Computed values

When Sc$_5$SiSe$_4$S in C2/m, No. 12 is calculated with DFT-r2SCAN, the mean atomic volume is 22 Å³/atom.
We ran DFT-r2SCAN on ScGa2InN4 in Pmm2 and found that its median of the optical transition energies is 6.320 eV.
When WNi$_4$Al in F$\bar{4}$3m, No. 216 is calculated with PBEsol+DMFT, the largest screened d-shell local moment in the paramagnetic phase is 0.102 μ_B, the instantaneous d-shell moment (maximum over sites) is 1.036 μ_B and the quasi-particle mass in units of the bare band mass is 1.362.
When W$_3$TiSe$_8$ in P$\bar{6}$m2, No. 187 is calculated with r2SCAN-L, the density of states within about 0.4 eV of the Fermi energy is 0.170 states/eV per atom.
When Ag$_4$Co in Ibam, No. 72 (+0.75% uniaxial strain along [100]) is calculated with DFT-HSE06, the density of states within about 0.2 eV of the Fermi energy is 0.266 states/eV per atom, the spin polarisation near the Fermi level is -7.50 % and the highest spin moment of any atom is 2.176 μ_B.
We ran DFT (LDA) on PtNi$_6$Au in P4/mmm, No. 123 (remark: doubtful: it includes the strain energy of another functional's geometry) and found that its E$_f$ is 0.0 eV atom⁻¹.
When WSn$_2$S$_6$ in R$\bar{3}$, No. 148 is calculated with r2SCAN+rVV10, the E$_f$ is -0.6 eV atom⁻¹.
When SrTa2O6 in P-31m (-1.2% biaxial strain in the (10-10) plane) is calculated with r2SCANh, the computed VBM–CBM gap is 5.8 eV. Experiment gives unstrained SrTa2O6 (Pnma) a band gap of 4.4 eV (powder, diffuse-reflection absorption spectroscopy).